Computed values

With r²SCAN+rVV10, we obtain for trigonal AlSrLiSb2 (P3m1) a net magnetic moment of 0.00 μB per atom.

Calculations on cubic GaLiRb2F6 (Fm-3m) with r²SCAN+rVV10 yield a density of 4.53 g/cm³, an energy above competing phases of 6 meV/atom and a cohesive energy of 4.30 eV/atom.

Calculations on tetragonal TlCl (P4/nmm) with r²SCAN+rVV10 yield a net magnetic moment of 0.00 μB per atom.

With phonons alone in PBEsol, at 300 K, we obtain for Ta2BSe2 (P-3m1) a mean free path of electrons at 300 K of 3.5 nm.

With PBEsol, Reuss's bound at 300 K, we obtain for orthorhombic CuLi3O2 (Ibam) a Reuss bulk modulus at 300 K by PBEsol of 77.8 GPa.

Calculations on tetragonal CaCsI2Cl (P4/mmm) with r²SCAN+rVV10 yield a net magnetic moment of 0.00 μB per atom.

With PBE, we obtain for tetragonal Cr4RbO8 (I4/m) a formation energy of -1.95 eV per atom.

With HSE06, we obtain for orthorhombic Fe2MgO4 (Cmcm) a largest atomic moment of 3.94 μB, a magnetisation of 0.00 T and a lead of parallel spins over the best other order of -93 meV per magnetic atom. Experimentally, Fe2MgO4 (spinel, Fd-3m) has an ordered moment of 3.89 μB (for Fe, Fe3+ on tetrahedral A site, 14 mol% Mg on A sites, neutron diffraction) and a saturation magnetisation of 0.14 T (293 K).

Calculations on cubic ReLaCs2O6 (Fm-3m) with PBE yield a volume of 16.8 Å³ per atom.

Calculations on monoclinic CuBS3 (Cc) with r2SCAN yield a volume of 16.5 Å³ per atom.

With r2SCAN, we obtain for monoclinic UScO4 (C2/c) a formation energy of -3.63 eV per atom.

With r²SCAN+rVV10, we obtain for orthorhombic PbRb4O3 (Pbca) a volume of 24.2 Å³ per atom. Measurements on PbRb4O3 (Pbca) find a volume of 24.84 Å³/atom (diffraction).

With r²SCAN+rVV10, we obtain for Ti2VBr6 (Pnn2) a density of 4.55 g/cm³ and a cohesive energy of 3.91 eV/atom.

With r2SCAN, we obtain for monoclinic VRb3O4 (Cc) a net magnetic moment of 0.00 μB per atom.

Calculations on TiVP (P-62m) with r2SCAN yield a bulk modulus of 179 GPa.

Calculations on monoclinic ScSrF5 (C2/c) with DD-r²SCANH with spin-orbit coupling yield an excess of the least direct gap over the band gap by DD-r2SCANH of 0.00 eV.